Within r²SCAN, Mg₂NbN₃ (space group I4/m, No. 87) (remark: without LO-TO splitting) is found to have a highest-frequency Γ mode without LO–TO splitting of 951 cm^-1.

Within r²SCAN, TiO2 (space group I-42d) (remark: without LO-TO splitting) is found to have a highest-frequency Γ mode without LO–TO splitting of 987 cm^-1. Experimentally, TiO2 (rutile, P42/mnm) has a highest zone-centre phonon of 826 cm⁻¹ (Raman).